DFT results

We ran DFT-PBEsol on PtAu in #187 and found that its mean Fermi velocity is 7.292 10⁵ m/s and its energy relative to the Pm structure is -7.89 meV/atom. We ran HSE06@PBE on Li2TaNbO6 in #146 (-0.75% biaxial strain in the (11-20) plane) and found that its calculated band gap is 5.47 eV. We ran DFT (r2SCAN) on tetragonal strontium titanium trioxide in #140 (+1% uniaxial strain along [001]) (remark: without LO-TO splitting) and found that its highest zone-center phonon frequency is 827 cm-1. When unstrained SrTiO3 (cubic perovskite, Pm-3m) is measured, the highest zone-centre phonon is 546.1 cm⁻¹ (single crystal, 300 K, FTIR reflectivity). When alpha-alane (aluminum trihydride) (-0.75% biaxial strain in the (10-10) plane) is calculated with DFT (r2SCAN), the energy relative to the unstrained cell is 0.411 meV/atom and the mean in-plane stress, positive in tension is -0.970 GPa. We ran MACE-MPA-0 (machine-learned potential) on YSc2InN4 in #123 (remark: without LO-TO splitting) and found that its highest zone-center phonon frequency is 629 cm-1. When W3HfS8 in #187 is calculated with GFN1-xTB (tight binding), the shear modulus (Hill average) is 28.33 GPa, the Young's modulus (Hill average) is 73.08 GPa, the elastic constant C11 is 165.5 GPa, the elastic constant C12 is 51.80 GPa and the elastic constant C13 is 15.20 GPa. We ran DFT-PBEsol on ordered Si0.5Sn0.5 in #216 and found that its longitudinal speed of sound in a polycrystal is 4.989 km/s, its transverse speed of sound in a polycrystal is 2.910 km/s and its elastic Debye temperature is 320.5 K. We ran revPBE on SrPdF4 in #140 (on the lattice of BaPdF4) (remark: doubtful) and found that its hole mass (harmonic mean over directions) is 7.569 m_e. When ilmenite-type magnesium titanium trioxide is calculated with PET-MAD-S 1.6 (machine-learned potential), the shear modulus (Hill average) is 91.74 GPa, the Young's modulus (Hill average) is 232.6 GPa, the elastic constant C11 is 320.9 GPa, the elastic constant C12 is 131.7 GPa, the elastic constant C13 is 83.64 GPa and the elastic constant C33 is 275.8 GPa. We ran WC on ordered Ta0.5Nb0.5C in #166 (at 6 GPa) and found that its density of states within about 0.2 eV of the Fermi level is 0.330 states/eV per atom and its mean Fermi velocity is 7.776 10⁵ m/s. We ran DFT (LDA) on SbVSe4 in #187 (-0.5% uniaxial strain along [11-20]) and found that its density of states within about 0.2 eV of the Fermi level is 0.512 states/eV per atom, its spin polarisation near the Fermi level is -30.68 % and its largest spin moment on one atom is 0.980 μB. We ran DFT-PBE on PdNi3 in #123 (-3.6% uniaxial strain along [110], other dimensions held) and found that its density of states within about 0.2 eV of the Fermi level is 1.666 states/eV per atom, its spin polarisation near the Fermi level is -77.33 %, its largest spin moment on one atom is 0.726 μB, its energy relative to the unstrained cell is 13.61 meV/atom and its uniaxial stress, positive in tension is -10.43 GPa. When AgBC in #194 is calculated with DFT-PBEsol, the formation energy is 0.35 eV/atom. When YSc2N3 in Immm (at 4 GPa) is calculated with DFT-PBE (remark: without LO-TO splitting), the highest zone-center phonon frequency is 548 cm-1. When cadmium metaarsenate in #162 (on the lattice of MnAs2O6) is calculated with PET-OMat-S (machine-learned potential) (remark: without LO-TO splitting), the highest zone-center phonon frequency is 741 cm-1. We ran DFT-PBEsol on chalcopyrite copper gallium ditelluride and found that its bulk modulus is 56 GPa. When it is measured, the bulk modulus is 44 GPa (chalcopyrite). When B1 lithium chloride is calculated with DFT (r2SCAN) (remark: doubtful), the hole mass (harmonic mean over directions) is 1.170 m_e. When Ge2N2O in #36 (-0.8% biaxial strain in the (001) plane) is calculated with HSE06@PBE, the calculated band gap is 4.35 eV. We ran hybrid DFT (HSE06) on ordered PbS0.5Se0.5 in #166 (+3% biaxial strain in the (11-20) plane, other dimensions held) and found that its calculated band gap is 0.95 eV. Measurements on unstrained PbS0.5Se0.5 (alloy, Fm-3m) find a band gap of 0.33 eV (300 K). We ran DFT (r2SCAN) on an atomically thin sheet of TaWS4 (remark: without LO-TO splitting) and found that its highest zone-center phonon frequency is 403 cm-1. When CaPCl in #107 is calculated with DFT-PBEsol, the lattice constant a is 4.068 Å, the lattice constant c is 9.994 Å, the density is 2.139 g/cm³ and the mean distance to the nearest neighbour is 2.414 Å. When β-trigermanium tetranitride (-1.5% biaxial strain in the (0001) plane) is calculated with PET-MAD-S 1.6 (machine-learned potential), the volume is 12.0 Å³/atom. We ran HSE06@PBE on Cs2PtH6 in #225 and found that its calculated band gap is 4.83 eV. We ran DFT-PBEsol on ordered Mg0.25Zn0.75O in #156 (-3.6% biaxial strain in the (0001) plane) and found that its lattice constant a is 3.134 Å, its lattice constant c is 10.73 Å, its density is 5.173 g/cm³, its mean distance to the nearest neighbour is 1.949 Å, its shortest distance from Mg to its first shell of neighbours is 1.932 Å and its longest distance from Mg to its first shell of neighbours is 1.961 Å. When PdNi3Si4 in #6 (-3% biaxial strain in the (001) plane) is calculated with DFT-PBEsol, the longest distance from Ni to its first shell of neighbours is 2.771 Å and the strain normal to the (001) plane is 3.144 %. We ran HSE06@PBE on ordered InSe0.75S0.25 in #156 (-0.75% biaxial strain in the (0001) plane) and found that its calculated smallest direct gap is 1.256 eV. We ran DFT-PBE on TmTb2CrNi2 in Pnma and found that its lattice constant a is 22.54 Å, its lattice constant b is 4.017 Å and its lattice constant c is 5.601 Å. When Ti2PtAl5 in #3 is calculated with PET-OMat-S (machine-learned potential), the volume is 15.9 Å³/atom. We ran r2SCAN+rVV10 on AlBN2 in P-6m2 (remark: doubtful: two programs disagree under rev-vdW-DF2) and found that its volume is 12.2 Å³/atom. We ran DFT-PBEsol on rutile TiO2 in P42/mnm (-1.5% biaxial strain in the (001) plane) and found that its lattice constant a is 4.522 Å, its lattice constant c is 2.970 Å, its density is 4.367 g/cm³, its mean distance to the nearest neighbour is 1.943 Å, its shortest distance from Ti to its first shell of neighbours is 1.943 Å and its longest distance from Ti to its first shell of neighbours is 1.944 Å. As measured, unstrained TiO2 (rutile, P42/mnm) has a = 4.587, c = 2.954 Å (low temperature) and a density of 4245 kg/m³ (calculated from lattice parameters). We ran DFT-PBEsol on Ru4Ge3Si in R3 (+2% biaxial strain in the (0001) plane, other dimensions held) and found that its energy relative to the unstrained cell is 14.97 meV/atom and its mean in-plane stress, positive in tension is 8.790 GPa. We ran MACE-MPA-0 (machine-learned potential) on Rb2Zn3N2Te in P6/mmm and found that its volume is 27.5 Å³/atom.